r²SCAN+D3(BJ) gives SnTiS2Se2 (Pm) a lattice parameter a of 5.989 angstrom, a unit-cell parameter b of 3.592 angstrom, a unit-cell parameter c of 6.407 angstrom, a density of 4.682 g cm⁻³, a mean NN distance of 2.512 angstrom and a β angle of the conventional unit cell of 90.56 deg. HSE06 gives InB3Sb4 (P-4m2) (remark: doubtful: it includes the strain energy of another functional's geometry) a ΔHf of 0.37 eV atom⁻¹. r²SCAN+rVV10+SOC gives Mo4TiNb (Cmmm) a density of electronic states g(E) within roughly 0.2 eV on either side of the Fermi level of 0.559 states/eV per atom. PET-OMat-S (machine-learned potential) gives Y2B (R-3m) (on the lattice of Y2C) a lowest zone-center optical phonon frequency (negative if imaginary) of 111.8 1/cm. r2SCAN gives Hf3Fe2MnSb6 (P-31m) a volume of 20.7 Å³ per atom. r²SCAN+D3(BJ) gives ordered Ba0.5Sr0.5CaOSe (P3m1) a reciprocal of the direction-averaged inverse hole effective mass of 1.382 m₀. N12 predicts that IrAuO2 (P6_3/mmc) (remark: doubtful) has a static k value of 13.3. r2SCAN gives NbLaCa2O6 (R3) ((0001)-plane biaxial strain: -1%) an energy relative to the unstrained structure of 2.266 meV atom⁻¹ and an avg. in-plane stress (+ = tension) of -2.542 GPa. LDA gives RhAgCaH6 (F-43m) (-1.5% strain applied along the [001] axis) a volume of 8.8 Å³ per atom. PET-OMat-S (machine-learned potential) gives PbAg2SrCl6 (R-3) a bulk modulus B0 of 25 GPa. PBEsol predicts that RhB (P-6m2) has a density of electronic states g(E) within roughly 0.2 eV on either side of the Fermi level of 0.321 states/eV per atom, an average Fermi velocity of 3.297 10⁵ m/s, a VRH shear modulus G of 61.23 GPa, a VRH Young's modulus of 171.7 GPa, an elastic constant C11 of 327.4 GPa and an elastic constant C12 of 297.0 GPa. PBEsol+D4 predicts that CaK2H3F (Immm) ((001)-plane biaxial strain: -0.5%) (remark: without LO-TO splitting) has a maximum zone-center phonon frequency (no LO-TO splitting) of 1318 1/cm. PET-OMAD-S (machine-learned potential) gives La2Zn3Al (Cm) a volume of 20.7 Å³ per atom. r2SCAN predicts that NiLaSb2 (P4/nmm) has a volume of 24.7 Å³ per atom. SCAN+rVV10 gives TiCo4Pt (F-43m) (remark: doubtful) a net magnetic moment μ of 1.07 μ_B/atom. LC-ωPBE gives AlGa2N3 (I-4m2) ([110] axis strained by +1.6%, remaining dimensions unchanged) a calculated band gap of 9.11 eV. As measured, AlGa2N3 (alloy, P63mc) has a band gap of 4.09 eV (film, photoluminescence peak). Stillinger-Weber (force field) gives ordered Cd0.6Hg0.4Se0.2Te0.8 (R3m) a VRH shear modulus G of 18.99 GPa, a VRH Young's modulus of 49.89 GPa, an elastic constant C11 of 72.04 GPa, an elastic constant C12 of 31.84 GPa, an elastic constant C13 of 29.44 GPa and an elastic constant C33 of 75.14 GPa. PBEsol predicts that Au2Cs3Br (Immm) (external pressure of 1 GPa) has a calculated band gap of 2.39 eV. PET-MAD-S 1.6 (machine-learned potential) predicts that Au2YSi2 (I4/mmm) (strained +4.5% in shear between [110] and [001]) has a lowest zone-center optical phonon frequency (negative if imaginary) of 39.33 1/cm. r2SCAN predicts that ordered In0.5Ga0.5As (P3m1) has a density of 5.420 g cm⁻³, a mean NN distance of 2.506 angstrom, a lattice parameter a of 4.151 angstrom, a unit-cell parameter c of 6.866 angstrom and an As-site bond length averaged over the 4 nearest neighbours of 2.554 angstrom. LDA predicts that VGeO4 (I-4) has a net magnetic moment μ of 0.17 μ_B/atom. PBEsol predicts that Ba6SnS8 (Fm-3m) has a lowest zone-center optical phonon frequency (negative if imaginary) of 48.28 1/cm and a birefringence Δn (ne − no) of 0.000. HISS gives ordered SnS0.8Se0.2 (I4/mmm) (using the Pb5S4Se cell parameters) a calculated band gap of 0.36 eV. In experiments on SnS0.8Se0.2 (alloy, orthorhombic, Pnma), the smallest direct gap is 1.2 eV (film, UV-Vis transmission). PET-OMat-S (machine-learned potential) gives SnMgO3 (R32) a lowest zone-center optical phonon frequency (negative if imaginary) of 187.3 1/cm, a lattice thermal conductivity at room temperature, averaged over x, y and z of 9.796 W m⁻¹ K⁻¹, a phonon thermal conductivity perpendicular to the c-axis at room temperature of 9.506 W m⁻¹ K⁻¹, a c-axis lattice thermal conductivity at room temperature of 10.38 W m⁻¹ K⁻¹ and an orientation-averaged phonon thermal conductivity at room temperature for isotopically pure material of 10.00 W m⁻¹ K⁻¹. In experiments on SnMgO3 (phase not stated), the thermal conductivity is 0.0808 W/(cm K) (321.7 K, bulk density 5.18 g/cm3, water absorption 0.26%) and the thermal conductivity is 0.0761 W/(cm K) (317.3 K, bulk density 5.18 g/cm3, water absorption 0.26%).